[r2SCAN meta-GGA] GaAl₃BAs₅ (R3m): formation energy = -0.35 eV per atom
[r2SCAN meta-GGA] La2CuO4 (Cmce): longest distance from Cu to its first shell of neighbours = 1.911 Å
[GGA-PBEsol] Sc₄SbTe₃S (Cm): calculated band gap = 0.00 eV
[HSE06 hybrid DFT] anticotunnite lithium oxide, +0.75% uniaxial strain parallel to [001]: volume = 7.6 Å³ per atom; vs lab value: unstrained Li2O (Fm-3m): volume 8.22 Å³/atom (diffraction)
[r2SCAN+D3(BJ)] sulfur (S) (P2₁/c), +2% equibiaxial strain in (010): longest distance from S to its first shell of neighbours = 2.202 Å
[r2SCAN meta-GGA] MnNi₂ (P2₁/m), -3% uniaxial strain parallel to [100]: energy relative to the unstrained cell = 6.071 meV/atom, uniaxial stress, positive in tension = -6.305 GPa
[GGA-PBEsol] AuAl (Cmcm): volume = 16.8 Å³ per atom
[GGA-PBEsol] copper niobium selenide (Cu₃NbSe₄) (I-42m): elastic constant C33 = 90.85 GPa, elastic constant C44 = 12.01 GPa, Poisson's ratio (Hill average) = 0.427, longitudinal speed of sound in a polycrystal = 3.956 km/s, transverse speed of sound in a polycrystal = 1.409 km/s, elastic Debye temperature = 172.2 K